- TlAgCdTe2 in I-4m2: r2SCAN+rVV10 net spin moment 0.0 μB per atom
- tetragonal KCrCl3 in #140: r2SCAN+U E_f -1.7 eV atom⁻¹ [expt.: KCrCl3 (phase not stated): formation enthalpy = -203.7 kcal/mol]
- cubic gadolinium aluminate: DFT (r2SCAN) density 7.58 g/cm^3, energy above the convex hull of competing phases 70 meV atom⁻¹, cohesive energy (E_coh) 6.74 eV atom⁻¹ [expt.: GdAlO3 (perovskite, Pnma): density = 7.44 g/cm³ (from unit-cell volume)]
- trigonal LiMnTiI6 in #149: r2SCAN+U+rVV10 density 4.85 g/cm^3, energy above the convex hull of competing phases 41 meV atom⁻¹
- Cs3TaS4 in I-43m: hybrid DFT (HSE06) cell volume per atom 38 Å³ per atom [expt.: Cs3TaS4 (Pnma): volume = 35.46 Å³/atom (153 K, diffraction)]
- RbAuCl4 in I4/mcm: r2SCAN+rVV10 density 3.87 g/cm^3, energy above the convex hull of competing phases 44 meV atom⁻¹, cohesive energy (E_coh) 2.79 eV atom⁻¹ [expt.: RbAuCl4 (C2/c): density = 3.95 g/cm³]
- rhombohedral VReF6 in #148: DFT (PBE) E_f -2.2 eV atom⁻¹
- H3IO2 in P-1: r2SCAN+D4 lowest zone-centre optical mode frequency 32 1/cm, max. Gamma-point phonon frequency (incl. LO/TO splitting) 3710 1/cm
- orthorhombic Li6AlSb3 in #44: r2SCAN+rVV10 cell volume per atom 21 Å³ per atom
- tetragonal Li2Si2S5 in #82: DFT (r2SCAN) density 1.34 g/cm^3, energy above the convex hull of competing phases 64 meV atom⁻¹, cohesive energy (E_coh) 4.02 eV atom⁻¹
- TlBC4N4 in I41/a: r2SCAN+rVV10 net spin moment 0.0 μB per atom
- orthorhombic CsV2F7 in #63: r2SCAN+rVV10 calculated bandgap 0.5 eV
- tetragonal RbZn4SbAs2 in #99: DFT (r2SCAN) cell volume per atom 24 Å³ per atom
- rhombohedral BaMg2Mo3O12 in #167: r2SCAN+U cell volume per atom 17 Å³ per atom
- YCoB4 in Imma: DFT (r2SCAN) net spin moment 0.1 μB per atom
- tetragonal TlLaSe4 in #125: r2SCAN+rVV10 net spin moment 0.0 μB per atom
- NdIrP in I41md: DFT (r2SCAN) density 10.23 g/cm^3, energy above the convex hull of competing phases 48 meV atom⁻¹, electronic DOS g(EF) 0.57 per eV per atom
- hexagonal Pb2HgCl6 in #174: r2SCAN+rVV10 E_f -1.2 eV atom⁻¹
- monoclinic Rb3Fe2S4 in #11: DFT (r2SCAN) cell volume per atom 28 Å³ per atom
- tetragonal Ce3Cr2N6 in #139: DFT (r2SCAN) compression modulus 176 GPa
- triclinic La5Cr3Tc3O18 in #1: DFT (r2SCAN) E_f -2.8 eV atom⁻¹
- PmMgAg2 in Fm-3m: DFT (r2SCAN) density 7.24 g/cm^3, electronic DOS g(EF) 0.938 per eV per atom
- In2Th3I12Cl2 in C2, no spin: r2SCAN+rVV10 cell volume per atom 40 Å³ per atom
- hexagonal BaAgSb in #194: HSE06 with spin-orbit coupling calculated bandgap 0.3 eV
- orthorhombic Cs2Pt2CrS4 in #63: DFT (PBE) net spin moment 0.0 μB per atom
- cubic TlRa2SbO6 in #225: DFT (r2SCAN) E_f -2.0 eV atom⁻¹
- monoclinic Fr3Mn2F9 in #5: r2SCAN+U+rVV10 density 6.12 g/cm^3, energy above the convex hull of competing phases 39 meV atom⁻¹
- hexagonal TmGaO3 in #194: DFT (r2SCAN) E_f -3.0 eV atom⁻¹
- orthorhombic CoMoO(PO4) in #62: r2SCAN+U net spin moment 0.0 μB per atom
- tetragonal Ba3Rh2O7 in #139: DFT (r2SCAN) (remark: the magnetic order is undecided) largest local moment 0.56 μB, μ_0M_s 0.00 T, absolute value of the spin polarization at EF 0.0 %, energy change from FM to the most stable non-FM ordering -3 meV per magnetic atom
- CsZnAlP2 in I-4m2: DFT (r2SCAN) cell volume per atom 24 Å³ per atom
- trigonal CaPbTeO6 in #149: DFT (r2SCAN) cell volume per atom 14 Å³ per atom